[PBE0@PBE] orthorhombic CdPb2As2 (space group Cmc2_1), applied [100]–[001] shear of +4.5%: theoretical bandgap energy = 1.1 eV
[PBE] InSc3O6 (space group R3), +2% biaxial strain in the (0001) plane: theoretical bandgap energy = 3.5 eV
[PBE+SOC] rocksalt LaAs, (001) in-plane biaxial strain of +1.5%: theoretical bandgap energy = 0.0 eV
[LDA] monoclinic Pb7SSe3Te3 (space group Cm), applied [100]–[010] shear of +3% (remark: doubtful: the cells may differ in a second way, such as a distortion that only some of them made, so their differences needn't come from the stated change): theoretical bandgap energy = 0.3 eV
[LDA] monoclinic Cd3PbSe4 (space group Cm), (100) in-plane biaxial strain of +2.4%: theoretical bandgap energy = 0.8 eV
[PBEsol] trigonal MgCd2S3 (space group P3m1), (0001) in-plane biaxial strain of +2.4%: theoretical bandgap energy = 1.4 eV
[HSE06@PBE] rocksalt SrSe (space group Fm-3m): theoretical bandgap energy = 3.2 eV; vs experiment: band gap 3.81 eV (single crystal, optical spectra)
[PBEsol0] zincblende GaP, (110) in-plane biaxial strain of +2%: theoretical bandgap energy = 2.7 eV; vs experiment: unstrained GaP (sphalerite, F-43m): band gap 2.24 eV (298 K)